Simulation summary

* K2 Mg1 Sn1 Te4 (space group I-42m): HSE06 computed E_g (direct) 1.89 eV, computed band-gap energy (incl. SOC) 1.60 eV, density 4.33 g/cm^3, ΔE vs. competing phases -18 meV/atom
* Ge1 Mo2 O8 (space group P2/c): HSE06 computed E_g (direct) 4.04 eV, computed band-gap energy (incl. SOC) 3.91 eV, density 5.32 g/cm^3, ΔE vs. competing phases 110 meV/atom
* chalcopyrite CuBS2: HSE06 computed E_g (direct) 2.74 eV [experiment: band gap 3.61 eV (powder, UV-Vis diffuse reflectance)]
* Ag2 Al1 F7 Zn1 (space group Imma): HSE06 computed E_g (direct) 3.92 eV
* Fe1 P4 Si4 (space group P1): HSE06 computed E_g (direct) 2.10 eV [experiment: smallest direct gap 1.29 eV (powder, diffuse reflectance)]
* GeSiS4 (space group P21/c): HSE06 computed E_g (direct) 3.44 eV, computed band-gap energy (incl. SOC) 3.44 eV
* N11 Si6 Y3 (space group P4bm): HSE06 computed E_g (direct) 4.34 eV, computed band-gap energy (incl. SOC) 4.31 eV
* I4 K2 Zn1 (space group P21/m): HSE06 computed E_g (direct) 4.19 eV
* DySeF (space group Pnma): HSE06+D3 (remark: 4f levels left out) computed E_g (direct) 4.20 eV, computed band-gap energy (incl. SOC) 3.70 eV
* Cs1 La1 Te3 Zn1 (space group Cmcm): HSE06 computed E_g (direct) 2.29 eV [experiment: band gap 2.12 eV (orthorhombic, approximate)]
* wolframite InNbO4: HSE06 computed E_g (direct) 4.96 eV
* Ge3 Sb1 Te5 Tl1 (space group R3m): r2SCAN+rVV10 computed E_g (direct) 0.55 eV